Computed values

| Formula | Space group | System | Theory | Remark | Result | expt. |
|---|---|---|---|---|---|---|
| MgHgO2 | C2/c | - | GGA-PBEsol | - | a 12.47 angstrom; lattice parameter b 3.140 angstrom; c lattice constant 5.714 angstrom; mass density 8.184 g/cm3; mean nearest-neighbour distance 2.037 angstrom; β (conventional cell) 111.2 ° | - |
| Ga2O3 | R-3, No. 148 | at 6 GPa | r²SCAN | - | static k value 13.6 | Ga2O3 (β, monoclinic, C2/m) at ambient pressure: static permittivity 10 |
| CdMgZnSSe2 | Cc | +0.75% uniaxial strain along [010] | DD-r2SCANH | - | calculated lowest direct bandgap 3.270 eV | - |
| Ca3SnSe4 | P4/mmm | at 1 GPa | HSE | - | calculated lowest direct bandgap 0.666 eV | - |
| BaSiTe3 | P-1 | - | r²SCAN | - | a 5.807 angstrom; lattice parameter b 8.057 angstrom; c lattice constant 8.214 angstrom; mass density 4.851 g/cm3; mean nearest-neighbour distance 2.708 angstrom | - |
| CsMgAgTe2 | Cmme, No. 67 | - | SevenNet-0 (machine-learned potential) | - | mean atomic volume 38.4 Å^3/atom | - |
| TiCu2Ir | Fm-3m | - | r2SCAN-L | - | D(E) averaged from about 0.2 eV below to about 0.2 eV above EF 1.477 states/eV per atom; mean magnitude of the group velocity on the Fermi surface 2.103 10⁵ m/s | - |
| LaBiScAlO6 | R3, No. 146 | - | TPSS | doubtful: it includes the strain energy of another functional's geometry | ΔEf -2.90 eV/atom | - |
| MgHfIrGa | F-43m, No. 216 | - | GGA-PBEsol | - | elastic constant C44 81.20 GPa; Hill-averaged Poisson ratio 0.361 | - |
| PtNiAgAl3 | P4mm | - | LDA | - | D(E) averaged from about 0.2 eV below to about 0.2 eV above EF 0.290 states/eV per atom | - |
| paramontroseite VO2 | - | -2% biaxial strain in the (001) plane | r²SCAN | - | a 9.095 angstrom; lattice parameter b 2.778 angstrom; c lattice constant 4.892 angstrom; mass density 4.456 g/cm3; mean nearest-neighbour distance 1.839 angstrom; minimum distance from V to its nearest neighbors 1.829 angstrom | VO2 (Pnma): a = 9.39, b = 2.93, c = 4.89 Å (diffraction, on the paper's own axes); unstrained VO2 (paramontroseite, orthorhombic, Pnma): density 4 g/cm³ |
| TiP-type ZrAs | - | started as P63/mmc | HSE | doubtful: it includes the strain energy of another functional's geometry | ΔEf -1.35 eV/atom | - |
| Mn4Zn3GaPb4 | Amm2 | - | r²SCAN | not the ground state | softest optical mode frequency at q = 0 (negative if unstable) 47.19 1/cm | - |
| YRhH6 | R-3m, No. 166 | - | PET-MAD-S 1.6 (machine-learned potential) | - | elastic constant C44 24.10 GPa; Hill-averaged Poisson ratio 0.283; polycrystalline P-wave velocity 4.882 km s⁻¹; polycrystalline transverse sound velocity 2.683 km s⁻¹; θD from the mean sound velocity 438.5 K | - |
| Ba2PbGeO6 | P21, No. 4 | - | GGA-PBEsol | - | softest optical mode frequency at q = 0 (negative if unstable) 37.27 1/cm; direction-averaged optical dielectric constant 3.924; static refractive index n(0) averaged over directions 1.981 | - |
| Zn3HgSSeTe2 | Cm, No. 8 | - | r²SCAN | - | harmonic mean of the directional hole effective masses 0.191 m0; maximum phonon frequency at Γ (simulation cell) 286.3 1/cm; ΔE_mix vs. I-42m Hg4SSeTe2 and I-42m Zn4SSeTe2 5.095 meV atom⁻¹ | - |